When unstrained CaAs (P-62m) is measured, the volume is 26.39 Å³/atom (diffraction). Calculations on CaAs in P-62m (-0.5% uniaxial strain along [0001]) with DFT (PBEsol) yield a volume of 25.5 Å³ per atom.

Calculations on Ni9GaGe2 in I4/mmm, #139 (I4/mmm atomic arrangement with 56% mixed pairs) with SevenNet-l3i5 (machine-learned potential) yield a volume of 11.4 Å³ per atom.

With DFT (PBEsol), we obtain for TiIrSi in Pnma, #62 (uniaxial strain ε = -0.5% along [001]) a density of states within about 0.4 eV of the Fermi level of 0.638 states/eV per atom, an energy relative to the unstrained cell of 0.360 meV/atom and a uniaxial stress, positive in tension of -1.562 GPa.

With DFT (PBEsol), we obtain for SrMoS3 in Pm-3m, #221 (P = 1.5 GPa) a density of states within about 0.2 eV of the Fermi level of 0.492 states/eV per atom.

With r2SCAN meta-GGA, we obtain for Al13P2 in R-3m, #166 a calculated band gap of 0.00 eV.

Calculations on Sc2OsPd in P4/mmm, #123 with HSE06 hybrid DFT yield a calculated band gap of 0.00 eV.

Calculations on NbW4Mo2 in Cm, #8 (under biaxial strain of +1.5% in the (001) plane) with SevenNet-0 (machine-learned potential) yield an energy relative to the unstrained cell of 3.856 meV/atom and a mean in-plane stress, positive in tension of 2.473 GPa.

With DFT-LDA, we obtain for LaCo2Zn2 in I4/mmm, #139 (at the lattice parameters of LaPt2Zn2) a magnetic moment of 0.34 μB per atom.

Calculations on Sr4PdAg3 in R-3m, #166 with r2SCAN meta-GGA yield an elastic constant C33 of 56.73 GPa, an elastic constant C44 of 15.69 GPa, a Poisson's ratio (Hill average) of 0.305, a longitudinal speed of sound in a polycrystal of 3.119 km/s, a transverse speed of sound in a polycrystal of 1.652 km/s and an elastic Debye temperature of 180.1 K.

Calculations on RuCo2NiAl4 in P4/mmm, #123 (under biaxial strain of -2.4% in the (100) plane) with HSE06 hybrid DFT yield a calculated band gap of 0.00 eV.

With SevenNet-0 (machine-learned potential), we obtain for UIrGa5 in P4/mmm (+1.5% uniaxial strain along [100], other dimensions held) a lowest optical phonon at the zone centre (negative if imaginary) of 68.79 cm⁻¹.

Calculations on Fe4PtAl2 in R-3m, #166 (P = 2 GPa) with r2SCAN meta-GGA yield a density of states within about 0.2 eV of the Fermi level of 0.525 states/eV per atom, a spin polarisation near the Fermi level of -34.17 % and a largest spin moment on one atom of 2.563 μB.

Calculations on Ba2SrScO6 in Fm-3m (at 6 GPa) with r2SCAN meta-GGA yield a lattice constant a of 8.586 Å, a density of 5.281 g/cm³, a mean distance to the nearest neighbour of 2.248 Å, a shortest distance from Sc to its first shell of neighbours of 2.018 Å, a longest distance from Sc to its first shell of neighbours of 2.018 Å and a change in volume of -6.737 %.

With DFT (PBEsol), we obtain for Na2SrSe2 in P-3m1 an electron effective mass of 0.21 electron masses.

With HSE06 hybrid DFT, we obtain for Ni7Ag2 in P-62m, #189 (at the lattice parameters of Ni7Cu2) a density of states within about 0.2 eV of the Fermi level of 0.417 states/eV per atom, a spin polarisation near the Fermi level of -43.30 % and a largest spin moment on one atom of 0.964 μB.

Calculations on Sc6AlSn in P4/mmm, #123 (+4.5% shear, axes [001] and [100]) with DFT-LDA yield a density of states within about 0.2 eV of the Fermi level of 1.689 states/eV per atom.